According to PET-OMAD-S (machine-learned potential), In3Ga2As3Sb2 (space group Imm2, No. 44) has a formation enthalpy of -0.1 eV atom⁻¹.
At the r²SCAN level, Zr3GaO (space group Cmcm, No. 63) shows a formation enthalpy of -1.5 eV atom⁻¹.
At the HSE06 level, Zn2SnGeO6 (space group R3, No. 146) shows a formation enthalpy of -1.6 eV atom⁻¹.
At the GGA-PBEsol level, Ba4PdRh7Cd4 (space group Cm, No. 8) shows a formation enthalpy of -0.1 eV atom⁻¹.
At the PET-MAD-S 1.6 (machine-learned potential) level, NaLi3Cu2As2 (space group Pm) shows a formation enthalpy of -0.5 eV atom⁻¹.
According to vdW-DF-cx, an isolated sheet of GaS2 (space group P-1, No. 2) (1L) (remark: doubtful: it includes the strain energy of another functional's geometry) has a formation enthalpy of -0.5 eV atom⁻¹.
At the MACE-MPA-0 (machine-learned potential) level, Rh3In3Ga (space group R-3m) shows a formation enthalpy of -0.4 eV atom⁻¹.
At the r2SCAN+D3(BJ) level, Hf2ZrS4Se2 (space group Cm) shows a formation enthalpy of -1.8 eV atom⁻¹.
At the vdW-DF3-opt2 level, an isolated sheet of Hf2ZrNbS8 (space group Pm, No. 6) (1L) (remark: doubtful: it includes the strain energy of another functional's geometry) shows a formation enthalpy of -1.5 eV atom⁻¹.
According to rVV10, an isolated sheet of Mo5Se8Te2 (space group Cm, No. 8) (1L) has a formation enthalpy of -0.4 eV atom⁻¹.
At the rVV10 level, an isolated sheet of SnBiSbTe4 (space group P2/m, No. 10) (1L) shows a formation enthalpy of -0.1 eV atom⁻¹.
At the r2SCAN+D3(BJ)-ATM level, La3AgAu (space group Cmcm) shows a formation enthalpy of -0.4 eV atom⁻¹.
According to optPBE-vdW, BaYZn2Ge2 (space group P-3m1, No. 164) (remark: doubtful: it includes the strain energy of another functional's geometry) has a formation enthalpy of -0.6 eV atom⁻¹.
According to PET-OMAD-S (machine-learned potential), SnGeTe3 (space group P-31m, No. 162) (remark: doubtful: it includes the strain energy of another functional's geometry) has a formation enthalpy of -0.1 eV atom⁻¹.
According to r²SCAN, CaMgGa3 (space group I-4m2, No. 119) has a formation enthalpy of -0.4 eV atom⁻¹.
At the r²SCAN level, Ca2Pd6Si (space group R-3m, No. 166) shows a formation enthalpy of -0.8 eV atom⁻¹.
At the PET-MAD-S 1.6+D3(BJ) (machine-learned potential) level, gamma-InSe (space group R3m) shows a formation enthalpy of -0.7 eV atom⁻¹. In the lab, it shows a formation enthalpy of -118 kJ/mol (at 298 K).
At the vdW-DF-cx level, Y2Ni2Ga (space group Immm, No. 71) (remark: doubtful: it includes the strain energy of another functional's geometry) shows a formation enthalpy of -0.6 eV atom⁻¹.
At the GGA-PBEsol level, Sr4PbS5 (space group I4/mmm, No. 139) shows a formation enthalpy of -1.9 eV atom⁻¹.
At the r²SCAN level, CaAuCuGe2 (space group I-4m2) shows a formation enthalpy of -0.4 eV atom⁻¹.
According to PET-OMat-S (machine-learned potential), Hf2ZrSSe3Te2 (space group Cm, No. 8) (remark: doubtful: it includes the strain energy of another functional's geometry) has a formation enthalpy of -1.2 eV atom⁻¹.
At the r2SCAN+SOC level, NbSeI (space group F-43m, No. 216) (remark: doubtful: it includes the strain energy of another functional's geometry) shows a formation enthalpy of -1.0 eV atom⁻¹.
At the HSE06 level, SrCuInSe3 (space group P2_1/m, No. 11) shows a formation enthalpy of -1.1 eV atom⁻¹.
At the r²SCAN level, LaAlSiO5 (space group C2/c, No. 15) shows a formation enthalpy of -3.5 eV atom⁻¹.
At the HSE06 level, Fr4Mg2SeS3 (space group Cm, No. 8) shows a formation enthalpy of -1.3 eV atom⁻¹.
According to r²SCAN, an isolated sheet of ZrMoSe4 (space group Cm, No. 8) (1L) (remark: doubtful: it includes the strain energy of another functional's geometry) has a formation enthalpy of -1.0 eV atom⁻¹.
According to HSE06, La2Ir2Pt4Zn (space group C2/m, No. 12) (remark: doubtful: it includes the strain energy of another functional's geometry) has a formation enthalpy of -0.7 eV atom⁻¹.
At the r2SCAN+D3(BJ) level, an isolated sheet of GaAlSeS (space group P-3m1, No. 164) (1L) shows a formation enthalpy of -0.8 eV atom⁻¹.
At the SCAN+rVV10 level, Zr12Al5InN6 (space group P-62m, No. 189) (remark: doubtful: it includes the strain energy of another functional's geometry) shows a formation enthalpy of -1.3 eV atom⁻¹.
According to MACE-MPA-0 (machine-learned potential), Cu2Co2Cl6IBr (space group P1) has a formation enthalpy of -0.6 eV atom⁻¹.
According to LDA, CaZn2GaSi (space group I-4m2, No. 119) (remark: doubtful: it includes the strain energy of another functional's geometry) has a formation enthalpy of -0.3 eV atom⁻¹.
According to MS0, ZrMoWO8 (space group Cc, No. 9) (remark: doubtful: it includes the strain energy of another functional's geometry) has a formation enthalpy of -2.5 eV atom⁻¹.